PW91 predicts that BaSnNb2O6 (P4/mmm) (-3% biaxial strain in the (001) plane) has a density of states within about 0.2 eV of the Fermi level of 0.302 states/eV per atom.

PBEsol predicts that Ti3Bi (P63/mmc) has a density of states within about 0.2 eV of the Fermi level of 1.501 states/eV per atom.

r2SCAN+rVV10 predicts that WReS4 (P-6m2) has a density of states within about 0.2 eV of the Fermi level of 0.369 states/eV per atom, a spin polarisation near the Fermi level of 73.90 % and a largest spin moment on one atom of 0.838 μB.

MS2 predicts that InGaAsBi (Pmm2, No. 25) (remark: doubtful) has a density of states within about 0.2 eV of the Fermi level of 0.075 states/eV per atom.

LAK predicts that InTe (Fm-3m) has a density of states within about 0.2 eV of the Fermi level of 0.516 states/eV per atom.

PBEsol gives B2 OsSi a density of states within about 0.2 eV of the Fermi level of 0.138 states/eV per atom and an energy relative to the P213 structure of -8.87 meV/atom.

PBE predicts that Ti3Co3Ge2Si (P-6, No. 174) (at 4 GPa) has a density of states within about 0.2 eV of the Fermi level of 0.736 states/eV per atom.

LDA predicts that α-Fe has a density of states within about 0.2 eV of the Fermi level of 0.976 states/eV per atom, a mean Fermi velocity of 4.102 10⁵ m/s, a spin polarisation near the Fermi level of 43.89 % and a largest spin moment on one atom of 2.117 μB. Experimentally, it has an ordered moment of 2.18 μB (for Fe, spin moment, 3d plus 4s, neutron diffraction).

LDA gives ordered NiGe0.5Si0.5 (Pmn21, No. 31) (+2% biaxial strain in the (001) plane) a density of states within about 0.2 eV of the Fermi level of 0.268 states/eV per atom.

PBE predicts that In2Cu intermetallic (Fm-3m, No. 225) has a density of states within about 0.2 eV of the Fermi level of 0.353 states/eV per atom and a mean Fermi velocity of 12.45 10⁵ m/s.

r2SCAN gives Zr2TiMoN4 (zirconium titanium molybdenum nitride) (I-4m2, No. 119) (+1% biaxial strain in the (001) plane) a density of states within about 0.2 eV of the Fermi level of 0.558 states/eV per atom, an energy relative to the unstrained cell of 4.282 meV/atom and a mean in-plane stress, positive in tension of 6.067 GPa.

PBE gives ordered NiSe0.5S0.5 (P-6m2, No. 187) (+1% uniaxial strain along [1-100]) a density of states within about 0.2 eV of the Fermi level of 0.666 states/eV per atom, a mean Fermi velocity of 3.572 10⁵ m/s, an energy relative to the unstrained cell of 0.301 meV/atom and a uniaxial stress, positive in tension of 0.646 GPa.

PBE predicts that Fe5Co2PdNi2 intermetallic (P4/mmm, No. 123) (at 2 GPa) has a density of states within about 0.2 eV of the Fermi level of 1.136 states/eV per atom, a spin polarisation near the Fermi level of -73.57 % and a largest spin moment on one atom of 2.865 μB.

PBE predicts that tetragonal BaFe2As2 (I4/mmm, No. 139) (remark: doubtful) has a density of states within about 0.2 eV of the Fermi level of 0.753 states/eV per atom and a largest spin moment on one atom of 1.472 μB. Measurements on BaFe2As2 (I4/mmm) find an ordered moment of 0.87 μB (for Fe, in the orthorhombic phase that forms on cooling, at 5 K, by neutron diffraction, on a powder).

PBEsol gives Ni2Pt2GeSi3 (Pm) a density of states within about 0.2 eV of the Fermi level of 0.297 states/eV per atom.

PBE gives InNaSe (indium sodium selenide) (P4/mmm, No. 123) a density of states within about 0.2 eV of the Fermi level of 0.340 states/eV per atom, a mean Fermi velocity of 6.319 10⁵ m/s, a shear modulus (Hill average) of 9.92 GPa, a Young's modulus (Hill average) of 25.30 GPa, an elastic constant C11 of 30.63 GPa and an elastic constant C12 of 15.79 GPa.

PBEsol gives Sn3Ge5 (P-43m) a density of states within about 0.2 eV of the Fermi level of 0.055 states/eV per atom.

LDA predicts that WC (tungsten carbide) (P63mc, No. 186) (+3.6% biaxial strain in the (0001) plane) has a density of states within about 0.2 eV of the Fermi level of 0.433 states/eV per atom, an energy relative to the unstrained cell of 55.11 meV/atom and a mean in-plane stress, positive in tension of 20.57 GPa.

PBEsol predicts that ordered PtSn0.5Si0.5 (Pmn21, No. 31) (-1% biaxial strain in the (001) plane) has a density of states within about 0.2 eV of the Fermi level of 0.275 states/eV per atom and a mean in-plane stress, positive in tension of -2.466 GPa.

PBE gives Ta3TiC4 (Pmmm) (remark: doubtful: the k-mesh, or the interpolation on it, may be too coarse) a density of states within about 0.2 eV of the Fermi level of 0.334 states/eV per atom.

PBE gives MoSiC2 (P63mc) a density of states within about 0.2 eV of the Fermi level of 0.445 states/eV per atom.

rev-vdW-DF2 gives Cd2PtZn (P4/mmm) a density of states within about 0.2 eV of the Fermi level of 0.342 states/eV per atom and a mean Fermi velocity of 9.706 10⁵ m/s.

LAK gives Heusler MnRh2Sn (Fm-3m, No. 225) a density of states within about 0.2 eV of the Fermi level of 0.246 states/eV per atom, a mean Fermi velocity of 7.258 10⁵ m/s, a spin polarisation near the Fermi level of 76.76 % and a largest spin moment on one atom of 3.994 μB.

LDA predicts that La2AlInGeSi (Imm2) (-0.75% uniaxial strain along [100]) has a density of states within about 0.2 eV of the Fermi level of 0.249 states/eV per atom.